Q: What does r2SCAN give for GaAlO3 (space group R-3c) (remark: doubtful: it includes the strain energy of another functional's geometry)?
A: The E<sub>f</sub> is -2.5 eV per atom.

Q: What does SCAN give for LuZrTaV (space group Pmm2) (remark: doubtful: it includes the strain energy of another functional's geometry)?
A: The E<sub>f</sub> is 0.4 eV per atom.

Q: What does LDA give for TeMo<sub>3</sub>O<sub>12</sub> (space group Pm, No. 6) (remark: doubtful: it includes the strain energy of another functional's geometry)?
A: The E<sub>f</sub> is -1.9 eV per atom.

Task: estimate the r2SCAN result for LiAsCr<sub>4</sub>O<sub>8</sub> (space group Imm2, No. 44) (remark: doubtful: it includes the strain energy of another functional's geometry).
Answer: E<sub>f</sub> -2.1 eV per atom

Q: What does PBE+U give for CoMnNiO<sub>4</sub> (space group Imma, No. 74)?
A: The E<sub>f</sub> is -1.6 eV per atom.

Task: estimate the PBE+U result for V<sub>2</sub>Mo<sub>4</sub>InO<sub>17</sub> (space group P-3m1, No. 164).
Answer: E<sub>f</sub> -2.0 eV per atom

Task: estimate the PBE+D3(BJ) result for PtMoSe<sub>3</sub>Te (space group P3m1, No. 156).
Answer: E<sub>f</sub> -0.3 eV per atom

Q: What does PBEsol give for GeSc<sub>4</sub>Te<sub>7</sub> (space group P-3m1, No. 164) (remark: doubtful: it includes the strain energy of another functional's geometry)?
A: The E<sub>f</sub> is -1.0 eV per atom.

Measurements on InSb (F-43m) find a formation enthalpy of -34.1 kJ/mol (298 K, tin solution calorimetry).
Q: What does PBE give for wurtzite InSb (space group P63mc)?
A: The E<sub>f</sub> is -0.1 eV per atom.

Q: What does vdW-DF-cx give for Cd2TeSe (space group P4mm) (remark: doubtful: it includes the strain energy of another functional's geometry)?
A: The E<sub>f</sub> is -0.3 eV per atom.

Task: estimate the PBE result for TaSiCSn (space group Pmm2, No. 25).
Answer: E<sub>f</sub> 0.5 eV per atom

Q: What does vdW-DF-cx give for LuSbP (space group C2, No. 5) (remark: doubtful: it includes the strain energy of another functional's geometry)?
A: The E<sub>f</sub> is -0.7 eV per atom.

Q: What does BLYP give for Ba2ZrTiO6 (space group Fm-3m)?
A: The E<sub>f</sub> is -3.5 eV per atom.

Q: What does PET-OMat-S (machine-learned potential) give for La2Al3Pb (space group Pmm2)?
A: The E<sub>f</sub> is -0.4 eV per atom.

Q: What does MACE-MPA-0 (machine-learned potential) give for In<sub>2</sub>GaAlSe<sub>6</sub> (space group R3, No. 146)?
A: The E<sub>f</sub> is -0.5 eV per atom.

Measurements on In2O3 (Ia-3) find a formation enthalpy of -930.9 kJ/mol, or -1.93 eV/atom (298 K).
Task: estimate the PBE result for In<sub>2</sub>O<sub>3</sub> (space group C2/m, No. 12).
Answer: E<sub>f</sub> -1.5 eV per atom

Q: What does PBE+D3(BJ) give for W<sub>3</sub>MoS<sub>4</sub>Se<sub>4</sub> (space group P3m1, No. 156)?
A: The E<sub>f</sub> is -0.8 eV per atom.

Task: estimate the MACE-MPA-0 (machine-learned potential) result for ZrTiSi<sub>4</sub> (space group C2/m, No. 12).
Answer: E<sub>f</sub> -0.6 eV per atom

Q: What does r2SCAN give for Mg3Zn4O7 (space group R3m) (R3m order with 43% unlike pairs) (remark: doubtful: it includes the strain energy of another functional's geometry)?
A: The E<sub>f</sub> is -2.2 eV per atom.

As measured, MgO2 (Pa-3) has a formation enthalpy of -148.9 kcal/mol (298 K).
Q: What does revTPSS give for MgO<sub>2</sub> (space group R-3m, No. 166) (remark: doubtful: it includes the strain energy of another functional's geometry)?
A: The E<sub>f</sub> is -1.7 eV per atom.

Task: estimate the LDA result for ScB5N6 (space group P-6m2) (remark: doubtful: it includes the strain energy of another functional's geometry).
Answer: E<sub>f</sub> -0.4 eV per atom

Task: estimate the PBE result for Cs<sub>2</sub>RbSn<sub>3</sub>I<sub>9</sub> (space group P-3m1, No. 164).
Answer: E<sub>f</sub> -1.1 eV per atom

Q: What does PBE give for Ta2Ru2NiCo3 (space group C2/m) (remark: doubtful: it includes the strain energy of another functional's geometry)?
A: The E<sub>f</sub> is -0.2 eV per atom.

Q: What does PBE give for BaGe (space group P6<sub>3</sub>/mmc, No. 194) (started as NiAs type)?
A: The E<sub>f</sub> is -0.1 eV per atom.